compound  symmetry  case  theory  cell volume per atom [Å^3/atom]  experiment
ZrSiC2  P3m1, no. 156  -  DFT (PBEsol)  13.1  -
CaZnO2  P-4m2  -  PET-OMAD-S (machine-learned potential)  12.9  -
NiPtCoMn  Pmmm, no. 47  (001) plane strained biaxially by +1.5%  MACE-MPA-0 (machine-learned potential)  13.1  -
CaNiC2  Amm2  -  PET-OMAD-S (machine-learned potential)  12.3  -
PbZnP2  I-42d, no. 122  (001) plane strained biaxially by +1%  r2SCAN meta-GGA  24.1  -
Ag2Pt3  P-3m1, no. 164  -  DFT (PBEsol)  15.5  -
Ti2NAs  R3m  -  r2SCAN+SOC  12.8  -
LaThN2I  P21/m  -  r2SCAN meta-GGA  26.1  -
Ti4CuInN2  P-6m2  -  DFT (PBEsol)  13.1  -
SnBi2CaO6  R3, no. 146  under uniaxial strain of +0.5% in the [11-20] direction  MACE-MPA-0 (machine-learned potential)  15.3  -
ordered In0.8Ga0.2P0.2As0.8  R3m, no. 160  -  PET-MAD-S 1.6 (machine-learned potential)  26.7  -
hexagonal CoMnGe  P63/mmc, no. 194  (10-10) plane strained biaxially by +1.6%  r2SCAN meta-GGA  13.0  -
PbMg4SeTe4  I4/mmm  -  DFT (PBEsol)  26.3  -
ordered Mg0.2Zn0.8Se0.6Te0.4  R3m, no. 160  -  PET-MAD-S 1.6 (machine-learned potential)  25.8  -
Mg2ZnO3  Cc  +1.2% biaxial strain in the (001) plane  PET-OMat-S (machine-learned potential)  12.5  -
magnesium metavanadate  C2/m, no. 12  (001) plane strained biaxially by -0.8%  PET-MAD-S 1.6+D3(BJ) (machine-learned potential)  12.5  unstrained MgV2O6 (C2/m): volume 11.28 Å³/atom (diffraction)
chalcopyrite-type zinc silicon phosphide  -  -  r2SCAN meta-GGA  18.9  -
NbRb2SeBr3Cl2  Fmm2, no. 42  -  PET-MAD-S 1.6 (machine-learned potential)  31.3  -
ZnCuPdLa  R3m, no. 160  (11-20) plane strained biaxially by -3.6%  DFT (PBEsol)  18.6  -
Sn2HfS3Se3  P3m1  -  PET-OMat-S+D3(BJ) (machine-learned potential)  23.8  -
TiWTa2C4  Cmmm, no. 65  -  optB88-vdW  10.8  -
Rh2As2SeS  Pm  -  MACE-MPA-0+D3(BJ) (machine-learned potential)  17.5  -
CoNi2Ru  I4/mmm  -  DFT (PBEsol)  11.0  -
Rh3P3I4Cl2  Cm, no. 8  -  r2SCAN+D3(BJ)  24.1  -
ordered Sc0.5Ga0.5N  P3m1, no. 156  -  r2SCAN meta-GGA  13.0  -
ordered In0.6Al0.4N  I-4m2, no. 119  -  DFT (PBEsol)  13.3  -
ordered Cs0.5Rb0.5ZnBi  P4mm, no. 99  -  r2SCAN-L  34.6  -
SnMg7  P-6m2, no. 187  -  PET-MAD-S 1.6 (machine-learned potential)  22.7  -
AlIr2ZrY  I-4m2, no. 119  under uniaxial strain of -1.2% in the [001] direction  DFT (PBEsol)  19.4  -
W3Rh5  Amm2  at 4.5 GPa  r2SCAN meta-GGA  14.1  -
tantala  Cmmm, no. 65  -  DFT (PBEsol)  13.8  Ta2O5 (Pmmm): volume 12.73 Å³/atom (diffraction)
AgCd2Y3  P4/mmm, no. 123  -  HSE06 hybrid DFT  25.7  -